Calculated properties

Compound  Symmetry  Case  Theory  Remark  Result  measured
FeGe2  I4/mcm  +2.4% biaxial strain in the (110) plane  HSEsol  -  density of states within about 0.2 eV of the Fermi level 0.240 states/eV per atom; spin polarisation near the Fermi level 33.81 %; largest spin moment on one atom 2.642 μB; energy relative to the unstrained cell 12.59 meV/atom; mean in-plane stress, positive in tension 5.273 GPa  unstrained FeGe2 (tetragonal Al2Cu type, I4/mcm): ordered moment = 1.2 μB (for Fe)
γ-caesium lead iodide  Pnma  uniaxial [100] strain of -2.4%, laterally clamped  r2SCAN  -  lowest optical phonon at the zone centre (negative if imaginary) 17.59 cm⁻¹  -
InAl2NAs2  P3m1  (0001) in-plane biaxial strain of +3%, no out-of-plane cell relaxation  PET-OMAD-S (machine-learned potential)  -  energy relative to the unstrained cell 20.09 meV/atom; mean in-plane stress, positive in tension 4.992 GPa  -
Nb6MoPt  Pm-3  -  SG4  -  energy of formation -0.22 eV/atom  -
W3VC4  Cmm2  -  r2SCAN  -  volume 10.1 Å³/atom  -
barium molybdate (BaMoO4)  P21/m  -  PBEsol  -  hole mass (harmonic mean over directions) 3.203 m_e; shear modulus (Hill average) 15.20 GPa; Young's modulus (Hill average) 40.34 GPa; Poisson's ratio (Hill average) 0.327; longitudinal speed of sound in a polycrystal 3.483 km/s; transverse speed of sound in a polycrystal 1.767 km/s  -
SrGaAlTe2S2  Pnc2  -  r2SCANh  -  theoretical band gap 2.88 eV  -
RbKSb2S4  C2  -  r2SCANh+SOC  -  theoretical band gap 2.43 eV  -
barium zinc oxysulfide (BaZnOS)  P3m1  -  r2SCAN  without LO-TO splitting  top optical phonon 542 cm-1  -
Ba2Sr2InGa3Al4  I4mm  [110]–[001] shear strain: +4.5%  rev-vdW-DF2  -  theoretical band gap 0.00 eV  -
Tl2SCl6  Immm  using the K2SCl6 cell parameters  PET-MAD-S 1.6 (machine-learned potential)  -  lowest optical phonon at the zone centre (negative if imaginary) 40.76 cm⁻¹  -
CrAg5  Cmmm  -  PET-OMat-S (machine-learned potential)  -  shear modulus (Hill average) 26.21 GPa; Young's modulus (Hill average) 70.81 GPa; highest zone-centre vibration of the computed cell 177.1 cm⁻¹; Poisson's ratio (Hill average) 0.351; longitudinal speed of sound in a polycrystal 3.502 km/s; transverse speed of sound in a polycrystal 1.679 km/s  -